First-principles data

compound & symmetry & case & functional & remark & result & expt. \\
\hline
Cd3SSeTe & I4mm, no. 107 & - & DFT-PBEsol & - & density of states N(E) averaged over approximately E$_{F}$ ± 0.2 eV 0.162 states/eV per atom & - \\
rhombohedral CoAl & R$\bar{3}$m, no. 166 & ISPIN = 1 & DFT-PBEsol & - & density of states N(E) averaged over approximately E$_{F}$ ± 0.4 eV 1.101 states/eV per atom & - \\
rhombohedral Cu$_{2}$Cr$_{3}$GaO$_{8}$ & R$\bar{3}$m, no. 166 & - & PBE+U & - & largest single-site spin moment (m$_{max}$) 2.930 μ_B & - \\
jadeite (NaAlSi2O6) & C2/c & +1.5% biaxial strain in the (001) plane & DFT-r2SCAN & - & V/N 10.3 Å³/atom & unstrained NaAlSi2O6 (C2/c): volume = 10.04 Å³/atom (241 K, diffraction) \\
CsCl-type RuSi & - & - & CHGNet 0.3.0 (machine-learned potential) & - & C11 253.5 GPa; C12 235.1 GPa; C44 -6.85 GPa & - \\
rhombohedral Sn$_{4}$Ge$_{5}$C & R3m, no. 160 & - & DFT-r2SCAN & - & theoretical band gap E$_{g}$ 0.00 eV & - \\
rhombohedral MgPbSSe & R3m, no. 160 & - & DFT-PBE & - & formation enthalpy -0.89 eV/atom & - \\
hexagonal Ta$_{3}$Nb$_{2}$VN$_{6}$ & P$\bar{6}$, no. 174 & +0.5% axial strain in the [0001] direction & PET-OMAD-S (machine-learned potential) & - & energy difference ΔE with respect to the unstrained lattice 0.433 meV per atom; σ (uniaxial, tension positive) 2.606 GPa & - \\
Pb3ZrTi2O9 & P4/mmm & - & B3LYP & - & theoretical minimum vertical band gap 3.365 eV & - \\
rhombohedral HfTa$_{4}$W$_{2}$C$_{7}$ & R3m, no. 160 & - & PET-OMat-S (machine-learned potential) & - & wavenumber of the lowest-lying optical phonon at the Brillouin zone centre (negative if imaginary) 60.57 cm⁻¹ & - \\
MnCoPt3Ni3 & P4mm & - & DFT-PBEsol & - & density of states N(E) averaged over approximately E$_{F}$ ± 0.2 eV 1.255 states/eV per atom; spin polarization ratio near the Fermi energy -48.52 %; largest single-site spin moment (m$_{max}$) 3.377 μ_B & - \\
CdI$_{2}$ & - & 2D sheet & DFT (LDA) & - & conduction band minimum below the vacuum level 4.04 eV & - \\
rhombohedral MoRh & R$\bar{3}$m, no. 166 & - & WC & - & density of states N(E) averaged over approximately E$_{F}$ ± 0.2 eV 0.893 states/eV per atom; average Fermi velocity 6.065 10⁵ m/s & - \\
rhombohedral LuAlO$_{3}$ & R3m, no. 160 & - & MACE-MPA-0 (machine-learned potential) & - & V/N 11.4 Å³/atom & - \\
hexagonal ordered W$_{0.25}$Mo$_{0.75}$Te$_{2}$ & P$\bar{6}$m2, no. 187 & +1% axial strain in the [0001] direction & rev-vdW-DF2 & doubtful & directional harmonic mean hole mass ⟨1/m$_{h}$*⟩⁻¹ 0.639 m_0 & - \\
fluorite-type CuAl$_{2}$ & - & - & PET-MAD-S 1.6 (machine-learned potential) & - & bulk elastic modulus 101 GPa & CuAl2 (I4/mcm): bulk modulus = 117 GPa (powder, equation of state fit) \\
monoclinic MgYCr$_{3}$O$_{8}$ & Cm, no. 8 & - & PBE+U & - & unit-cell parameter a 10.32 Å; lattice parameter b 5.948 Å; unit-cell parameter c 5.058 Å; β angle of the conventional unit cell 90.60 degrees & - \\
cubic MnNi$_{2}$Si & Fm$\bar{3}$m, no. 225 & - & DFT-r2SCAN & - & C12 184.2 GPa; C44 92.20 GPa; largest single-site spin moment (m$_{max}$) 3.685 μ_B; Poisson's ratio (Hill) 0.390 & - \\
orthorhombic VMnB$_{2}$ & Amm2, no. 38 & - & DFT-PBEsol & - & density of states N(E) averaged over approximately E$_{F}$ ± 0.2 eV 0.693 states/eV per atom; average Fermi velocity 2.681 10⁵ m/s; spin polarization ratio near the Fermi energy 34.52 %; largest single-site spin moment (m$_{max}$) 1.267 μ_B & - \\
rhombohedral Co$_{2}$Ni$_{2}$Al$_{3}$ & R$\bar{3}$m, no. 166 & -1.2% equibiaxial strain in (0001) & MEAM (force field) & - & V/N 12.7 Å³/atom & - \\
monoclinic ordered Hf$_{0.25}$Zr$_{0.5}$Ti$_{0.25}$O$_{2}$ & Pm, no. 6 & - & DFT-PBE & - & theoretical band gap E$_{g}$ 3.47 eV & - \\
monoclinic ZnC$_{2}$Se$_{2}$ & Pc, no. 7 & +1.2% equibiaxial strain in (010) & DFT-PBEsol & - & unit-cell parameter a 5.293 Å; lattice parameter b 4.370 Å; unit-cell parameter c 6.923 Å; calculated density 5.369 g/cm3; average nearest-neighbor distance 1.813 Å; shortest bond length from Zn to its first coordination sphere 2.116 Å & - \\
orthorhombic Fe$_{2}$CoPd$_{2}$Ni & Amm2, no. 38 & +1.5% axial strain in the [010] direction & EAM (force field) & - & V/N 12.7 Å³/atom & - \\
trigonal LaLuO$_{3}$ & P3m1, no. 156 & - & PBE0@PBE & - & theoretical band gap E$_{g}$ 6.78 eV & LaLuO3 (Pnma): optical gap = 5.6 eV (at an unstated temperature, on a single crystal) \\